First-principles data

YLu3Ni4Sb4 (P-43m) was studied in DFT-r2SCAN, where its volume equals 20.4 Å³/atom.

Ge2 Pt1 Zn1 (P-3m1, no. 164) was studied in SevenNet-0 (machine-learned potential), where its lowest optical phonon at the zone centre (negative if imaginary) equals -49.10 cm⁻¹.

B1 N3 Sc2 (I4/mmm, no. 139) was studied in PET-MAD-S 1.6 (machine-learned potential), where its elastic constant C44 equals 67.23 GPa.

In the lab, unstrained LaIr2Si2 (I4/mmm) shows a volume of 17.18 Å³/atom (diffraction). Within DFT-PBE, high-temperature LaIr2Si2 (-1% uniaxial strain along [001]) is found to have a volume of 17.7 Å³/atom.

A two-dimensional (2D) nanosheet of Pb1 Se1 was studied in DFT-PBE, where its electron affinity equals 3.23 eV.

Li8 O6 Sn1 (R-3, no. 148) (+1% biaxial strain in the (10-10) plane) was studied in PET-OMat-S (machine-learned potential), where its energy relative to the unstrained cell equals 1.082 meV/atom and its mean in-plane stress, positive in tension equals 1.881 GPa.

Measurements on Pt3Zn (Pm-3m) find a volume of 14.75 Å³/atom (diffraction). Within RPBE, L12 Pt3Zn (Pm-3m, no. 221) is found to have a volume of 15.4 Å³/atom.

Fe6 Pr3 Zn2 (Im-3m, no. 229) was studied in DFT-PBE, where its volume equals 17.5 Å³/atom.

As1 Fe2 Sb1 (Amm2, no. 38) was studied in PET-OMat-S (machine-learned potential), where its formation energy equals -0.04 eV/atom.

Br2 Mo1 N2 W1 (P-6m2, no. 187) (at 15 GPa) was studied in DFT (LDA), where its density of states within about 0.2 eV of the Fermi level equals 0.561 states/eV per atom.

A two-dimensional (2D) nanosheet of S3 Sb2 (-2% biaxial strain in its plane) was studied in DFT-PBE, where its mean distance to the nearest neighbour equals 2.496 Å, its shortest distance from Sb to its first shell of neighbours equals 2.468 Å and its longest distance from Sb to its first shell of neighbours equals 2.855 Å.

In experiments on SiO2 (C2221), a = 5.034, b = 8.755, c = 8.212 Å (diffraction, on the paper's own axes). In experiments on unstrained SiO2 (α-tridymite, C2221), the density is 2.26 g/cm³ (natural mineral). orthorhombic tridymite (SiO2) (C2221, no. 20) (+1% uniaxial strain along [001]) was studied in DFT-PBE, where its lattice constant a equals 5.068 Å, its lattice constant b equals 8.874 Å, its lattice constant c equals 8.480 Å, its density equals 2.092 g/cm³, its mean distance to the nearest neighbour equals 1.619 Å and its shortest distance from Si to its first shell of neighbours equals 1.615 Å.

Pt2SSe3 (Pm) was studied in PBE+D3(BJ), where its density equals 9.513 g/cm³ and its mean distance to the nearest neighbour equals 2.465 Å.

Al3 As1 P1 Sb1 (P3m1, no. 156) was studied in DFT-PBEsol, where its lowest optical phonon at the zone centre (negative if imaginary) equals 51.70 cm⁻¹.

Within DFT-HSE06, Bi1 F2 N2 V1 (Cmmm, no. 65) is found to have a calculated band gap of 0.00 eV.

When Ti (P63/mmc) is measured, the volume is 17.66 Å³/atom (diffraction). alpha-Ti was studied in DFT-PBE, where its volume equals 17.4 Å³/atom.